In experiments on TaTe4 (P4/mcc), a = 6.51, c = 6.81 Å (powder X-ray diffraction). With r²SCAN, we obtain for tetragonal TaTe₄ (P4/mcc) a lattice constant a of 6.618 angstrom, a cell parameter along the c axis of 6.919 angstrom, a ρ of 7.577 g/cm3, an average nearest-neighbour interatomic distance of 2.892 angstrom and a minimum distance between any two atoms of 2.892 angstrom.
Calculations on a zinc-for-platinum substitution in L12 NiPt₃ (Pm3̄m) (16.7% Zn substitution) with GGA-PBEsol yield a lattice constant a of 3.800 angstrom, an average distance from the impurity site to the 12 nearest atoms of 2.687 angstrom and a relative change in mean atomic volume of -1.972 %.
Calculations on a germanium-for-aluminum substitution (next to 8 Al, 2 Nb and 2 Ta) in monoclinic TaNbAl₆ (C2/m) (5.56% Ge substitution) with GGA-PBE yield a lattice constant a of 9.442 angstrom, a lattice parameter b of 3.852 angstrom, a cell parameter along the c axis of 7.702 angstrom, an average distance from the impurity site to the 12 nearest atoms of 2.840 angstrom and a relative change in mean atomic volume of 0.096 %.
With GGA-PBEsol, we obtain for a boron-for-carbon substitution in zinc-blende SnC (F4̄3m) (12.5% B substitution) a lattice constant a of 5.063 angstrom, an average distance from the impurity site to the 4 nearest atoms of 2.202 angstrom and a relative change in mean atomic volume of 1.801 %.
Calculations on monoclinic GaAlSb₂ (Cm) with GGA-PBE yield a lattice constant a of 6.365 angstrom, a lattice parameter b of 5.475 angstrom, a cell parameter along the c axis of 6.302 angstrom, a ρ of 5.929 g/cm3, an average nearest-neighbour interatomic distance of 2.828 angstrom and a conventional unit cell angle β of 119.8 deg.
As measured, PbWO4 (I41/a) has a = 5.45, c = 12.03 Å (H0_4) and a density of 8.28 g/cm³ (tetragonal). Calculations on scheelite-type PbWO4 (I41/a) with GGA-PBE yield a lattice constant a of 5.545 angstrom, a cell parameter along the c axis of 12.24 angstrom, a ρ of 8.029 g/cm3, an average nearest-neighbour interatomic distance of 1.949 angstrom and a minimum distance between any two atoms of 1.808 angstrom.
With GGA-PBEsol, we obtain for a gallium-for-zinc substitution in rock-salt ZnO (Fm3̄m) (1 out of 16) a lattice constant a of 4.292 angstrom, an average distance from the impurity site to the 6 nearest atoms of 2.040 angstrom and a relative change in mean atomic volume of 1.273 %.
In the lab, ZrCoH3 (Cmcm) shows a = 3.527, b = 10.463, c = 4.343 Å (powder, 298 K, diffraction, on the paper's own axes). Calculations on orthorhombic ZrCoH₃ (Cmcm) with GGA-PBEsol yield a lattice constant a of 3.510 angstrom, a lattice parameter b of 10.28 angstrom and a cell parameter along the c axis of 4.229 angstrom.
With GGA-PBEsol, we obtain for a sheet of GeBiSbTe₄ a lattice constant a of 4.227 angstrom and a thickness between the outermost atoms of 11.03 angstrom.
With r²SCAN, we obtain for tetragonal AlZr₂NbO₈ (I4̄) a lattice constant a of 4.950 angstrom, a cell parameter along the c axis of 10.45 angstrom, a ρ of 5.584 g/cm3, an average nearest-neighbour interatomic distance of 1.892 angstrom and a mean separation ⟨d⟩ between zirconium and its 8 closest neighbors of 2.208 angstrom.
Calculations on a bismuth-for-antimony substitution in cubic Hf₄CoIr₃Sb₄ (P4̄3m) (1 out of 8) with r²SCAN yield a lattice constant a of 6.247 angstrom, an average distance from the impurity site to the 10 nearest atoms of 2.981 angstrom and a relative change in mean atomic volume of 0.712 %.
With GGA-PBEsol, we obtain for Cr substituting for Mn in MnB2 (P6/mmm) (1 in 8) a lattice constant a of 2.990 angstrom, a cell parameter along the c axis of 2.885 angstrom, an average distance from the impurity site to the 12 nearest atoms of 2.248 angstrom and a relative change in mean atomic volume of 0.173 %.
Calculations on a chromium-for-iron substitution in cubic V₆FeNi (Pm3̄) (1 out of 4) with GGA-PBE yield a lattice constant a of 4.666 angstrom, an average distance from the impurity site to the 12 nearest atoms of 2.609 angstrom and a relative change in mean atomic volume of 0.541 %.
Calculations on a phosphorus-for-silicon substitution (next to 3 Ge and 1 Si) in rhombohedral GeSi₃ (R3m) (+1.5% biaxial strain in the (0001) plane (cubic {111}), 1 in 21 substituted) with GGA-PBE yield a lattice constant a of 3.978 angstrom, a cell parameter along the c axis of 18.98 angstrom, an average distance from the impurity site to the 4 nearest atoms of 2.420 angstrom and a relative change in mean atomic volume of -0.549 %.
With GGA-PBE, we obtain for tetragonal ZrTiO₄ (I4̄m2) (+1.6% biaxial strain in the (001) plane) a lattice constant a of 3.982 angstrom and a cell parameter along the c axis of 10.06 angstrom.
Calculations on Ni3Cu3Al2 (P-4m2) with GGA-PBEsol yield a lattice constant a of 3.645 angstrom and a cell parameter along the c axis of 6.849 angstrom.